[PBEsol] tantalum pentoxide (Ta2O5) (Cmmm, no. 65), (110) face, 11.0 Å film: ionization potential = 6.5 eV
[rev-vdW-DF2] ordered Hf0.5Zr0.5Se2 (C2/m, no. 12), 2D form, 2 layers: ionization potential = 5.7 eV
[PW91] zirconium silicate (ZrSiO4) (F-43m, no. 216), (110) face, 11.7 Å film: ionization potential = 5.6 eV
[PBE] diamond-cubic Ge (Fd-3m), (001) surface, 5.8 Å film, hydrogen-capped: ionization potential = 5.2 eV
[r2SCAN+D3(BJ)-ATM] Cd5MgS5Se (P31m), (10-10) surface, 6.2 Å film: ionization potential = 6.3 eV
[PBE0@PBE] antimonselite (antimony selenide), 2D form, 1 layer: ionization potential = 5.8 eV [experiment: Sb2Se3 (orthorhombic, Pbnm setting, Pnma): ionisation energy = 5.13 eV ((100) face, XPS valence band edge and secondary electron cut-off)]
[LDA] InGaAl2Sb4 (Cm), (010) surface, 11.0 Å film: ionization potential = 4.9 eV
[PBEsol] (110) zinc-blende tin carbide surface, 9.0 Å film, hydrogen-capped: ionization potential = 4.5 eV
[optB86b-vdW] WTe2, sheet: ionization potential = 4.9 eV
[PBE+D3(BJ)] 1T-SnSe2 (P-3m1), sheet, 2 layers: ionization potential = 5.9 eV
[LDA] (110) ordered Sn0.5Ge0.5Se surface (Cmc21, no. 36), 8.3 Å film: ionization potential = 4.7 eV
[HSE06@PBE] MgZnI4 (P2/m), sheet, 1 layer: ionization potential = 6.8 eV
[WC] (11-20) ordered Cd0.5Zn0.5S surface (P3m1, no. 156), 5.9 Å film: ionization potential = 6.0 eV
[PBE] (001) rock-salt lead selenide surface, 9.2 Å film: ionization potential = 4.5 eV
[r2SCAN+D3(BJ)] (010) ordered Cd0.6Zn0.4S surface (Cm, no. 8), 8.1 Å film: ionization potential = 6.3 eV
[PBEsol] (110) half-Heusler LuNiSb surface, 4.4 Å film: ionization potential = 3.6 eV